Computed values

formula & space group & case & method & calculated smallest direct gap [eV] & observed \\
\hline
tetragonal Sr$_2$TiSnO$_6$ & I4/m & - & r2SCAN+rVV10 & 3.668 & - \\
tetragonal Li$_2$BeGeSe$_4$ & I$\bar{4}$ & keeping the Li$_2$BeSiSe$_4$ lattice & r2SCAN & 2.760 & - \\
monoclinic BaBiBS$_4$ & C2/m & - & SCAN & 2.374 & band gap = 2.34 eV (experimental value quoted from Geng et al.) \\
rhombohedral ScAgSe$_2$ & R3m & +3% strain along [0001], no Poisson relaxation & N12-SX & 2.146 & - \\
InAl5P6 & C222 & on the lattice of InAl5As6 & HSE06 & 2.504 & - \\
orthorhombic SiCN$_2$ & Pmn2$_1$ & +2% biaxial strain parallel to (001) & DD-r2SCANH & 3.776 & - \\
rhombohedral Sc$_3$In$_2$Al$_2$N$_7$ & R$\bar{3}$m & -2% biaxial strain parallel to (0001) & r2SCAN & 1.437 & - \\
PbH2CdO2Cl2 & P3m1 & - & revM06 & 5.945 & - \\